First-principles data

## W-Ir compound WIr, (110) slab, ~8 Å thick ({100} of the parent cubic lattice), outermost Ir replaced by Co
HSE12 results
total magnetic moment per atom: 0.36 Bohr magnetons per atom

## AgCd2GaS4 (space group Pmn21), Pb substituting for Ga, 1 in 4
PBEsol+D3(BJ) results
calculated widest DOS gap near the Fermi level EF: 0.603 eV
calculated electronic gap between occupied and empty levels: 0.000 eV
expt.: undoped AgCd2GaS4 (Pmn21): band gap = 2.15 eV (300 K)

## CsCl-type AlRh
AM05 results
electronic DOS in a window of about ±0.4 eV centered on the Fermi energy: 0.334 states/eV per atom

## Al₂As₂Ga₂PSb (space group Pm)
r2SCAN results
speed of sound (shear waves, polycrystal): 3.182 km/s
Debye temperature ΘD from the average sound velocity: 366.3 K

## BePbZn₆S₈ (beryllium lead zinc sulfide) (space group Cm), neutral antisite Be on the Zn sublattice (Be_Zn) (site 1 of 6), 32 atoms per supercell
HSE06 results
calculated widest DOS gap near the Fermi level EF: 1.516 eV
calculated electronic gap between occupied and empty levels: 1.516 eV

## Ti-Nb-Zn compound TiNbZn₂ (space group P4/mmm), neutral Ti vacancy (V_Ti), 32-atom simulation cell, with respect to the elemental phases
PBEsol results
defect formation energy: 2.64 eV

## Ti₆TaAlC₄ (titanium tantalum aluminum carbide) (space group P-6m2), neutral interstitial H (Hᵢ), 48 atoms per supercell
PBEsol results
electronic DOS in a window of about ±0.4 eV centered on the Fermi energy: 0.460 states/eV per atom

## RuFeP₄ (ruthenium iron phosphide) (space group P2/m), (110) face, 12.2 Å slab
HSE06 results
remark: doubtful: it includes the strain energy of another functional's geometry
surface energy per unit area: 1.87 J m⁻²